Benchmark for alpha-GeSe (Pnma)

### Direct gap
| source | value | notes |
|---|---|---|
| GW (G0W0 from PBEsol) | 1.18 eV | calculated |
| HSE06@PBE | 1.42 eV | calculated |
| r²SCAN with spin-orbit coupling, on the r²SCAN+rVV10 structure | 1.03 eV | calculated |
| GW (G0W0 from PBE) | 1.20 eV | calculated |
| QSGW | 1.45 eV | calculated |
| PBE0 | 2.03 eV | calculated |
| LDA | 0.78 eV | calculated |
| GW (G0W0 from r²SCAN) | 1.35 eV | calculated |
| OFR2 | 0.90 eV | calculated |
| PBEsol | 0.79 eV | calculated |
| mBJ | 1.16 eV | calculated |
| PBE0@PBE | 2.05 eV | calculated |
| vdW-DF-cx | 0.77 eV | calculated |
| PBE | 0.90 eV | calculated |
| expt. | 1.15 eV | smallest direct gap, single crystal, room-temperature absorption |
| expt. | 1.21 eV | smallest direct gap, orthorhombic layered, 300 K, photoreflectance |

### Lattice thermal conductivity at 300 K
| source | value | notes |
|---|---|---|
| Boltzmann equation in r²SCAN+rVV10 | 4.68 W/(m K) | calculated |
| Boltzmann equation in r²SCAN+D4 | 4.88 W/(m K) | calculated |
| r²SCAN+rVV10 | 4.7 W/(m K) | calculated |
| Boltzmann equation in PET-OMAD, on a structure that the potential relaxed and DFT didn't, by the Boltzmann equation in a learned potential | 2.27 W/(m K) | calculated |
| expt. | 1.57 W/(m K) | thermal conductivity, polycrystal, 94% dense, 300 K, laser flash |
| expt. | 2.2 W/(m K) | thermal conductivity, polycrystal, 300 K |
| expt. | 1.8 W/(m K) | thermal conductivity, polycrystal, 300 K |
| expt. | 2.5 W/(m K) | thermal conductivity, 300 K |